Compound	Symmetry	System	Theory	Remark	Result	expt.
pyrochlore ytterbium dititanate	-	-	revPBE+D3	-	mean atomic volume 11.6 Å³/atom	volume = 11.68 Å³/atom (diffraction)
Ba3Bi2TeO9	No. 165	-	DFT-PBEsol	-	mean atomic volume 16.2 Å³/atom	volume = 16.41 Å³/atom (diffraction)
tetragonal barium titanium oxide	-	-	r2SCAN+D4	-	calculated band gap 2.24 eV	band gap = 3.3 eV (perovskite, approximate)
InAs (indium monoarsenide)	-	-	SCAN	-	rigidity modulus μ of the isotropic aggregate 28.5 GPa; tensile modulus (isotropic) 73.3 GPa; isotropic Poisson's ratio 0.287; elastic stiffness coefficient c11 82.1 GPa; elastic stiffness coefficient c12 45.2 GPa; elastic stiffness coefficient c13 45.2 GPa	shear modulus = 28 GPa, Young's modulus = 74 GPa, Poisson's ratio = 0.28 (polycrystal), C11 = 83.29 GPa, C12 = 45.3 GPa (single crystal, 300 K)
Ti2AlN	P63/mmc	-	vdW-DF-cx	-	ΔHf -1.30 eV/atom	-
Cs2Hg3I8	No. 8	-	MS2	-	calculated band gap 2.13 eV	-
alpha-germanium(II) sulfide	-	-	DFT (r2SCAN)	of the electrons alone, at long wavelengths	RI 3.06; birefringence 0.127	refractive index = 3.267 (at 589 nm)
LuNi2B2C (lutetium nickel borocarbide)	No. 139	-	revPBE	-	ΔHf -0.47 eV/atom	-
NaAsS2	No. 14	-	hybrid DFT (HSE06)	-	mean atomic volume 24.2 Å³/atom	volume = 23.00 Å³/atom (diffraction)
OsO2 (osmium(IV) oxide)	No. 136	-	PET-OMATPES (a learned potential that was trained on r2SCAN), at its own relaxed structure and not DFT's	-	ΔHf -0.98 eV/atom	formation enthalpy = -295 kJ/mol (tetragonal, 298 K)
K3SbS4 (potassium tetrathioantimonate)	No. 36	-	optB86b-vdW	-	ΔHf -0.97 eV/atom	-
orthorhombic barium diiodide	No. 62	-	hybrid DFT (HSE06)	-	mean atomic volume 43.5 Å³/atom	volume = 42.18 Å³/atom (diffraction)
Lu5Sn3	No. 193	-	hybrid DFT (HSE06)	-	a 8.757 Å; lattice parameter c 6.397 Å	-
CrAs (chromium monoarsenide)	No. 62	-	DFT-PBE	-	elastic stiffness coefficient c33 156 GPa; elastic stiffness coefficient c44 51.1 GPa; elastic stiffness coefficient c66 111 GPa	-
Tl6SeI4 (thallium selenide iodide)	No. 128	-	HSE06, corrected for spin-orbit coupling	-	calculated band gap 2.00 eV	band gap = 1.86 eV
dolomite CaMg(CO3)2	R-3	-	revPBE+D3	-	mean atomic volume 10.8 Å³/atom	volume = 10.72 Å³/atom (diffraction)
NaGe3P3	Pmc21	-	MS2	-	mean atomic volume 22.5 Å³/atom	volume = 22.51 Å³/atom (93 K, diffraction)
Ni3Sn4	No. 12	-	rVV10	-	bulk modulus B0 93 GPa	-
NaAlGe	No. 129	-	vdW-DF3-opt2	-	a 4.158 Å; lattice parameter c 7.343 Å	a = 4.163, c = 7.415 Å (anti-PbFCl type, single crystal, single-crystal XRD)
Tl2Hg3Te4	No. 15	-	rev-vdW-DF2	-	calculated band gap 0.48 eV	optical gap = 0.9 eV (at an unstated temperature)
InBr (indium monobromide)	No. 63	-	DFT-PBEsol	of the electrons alone, at long wavelengths	RI 2.98; birefringence 0.437	-
Na2IrO3	C2/m	-	revPBE	without LO-TO splitting	highest-frequency Γ mode without LO–TO splitting 532 cm^-1	-
L12 TiRh3	-	-	hybrid DFT (HSE06)	-	a 3.802 Å	a = 3.823 Å (L1_2)
tetragonal thallium monoselenide	-	geometry: r2SCAN-rVV10	RPA	-	ΔHf -0.36 eV/atom	formation enthalpy = -61.1 kJ/mol (tetragonal, 298 K)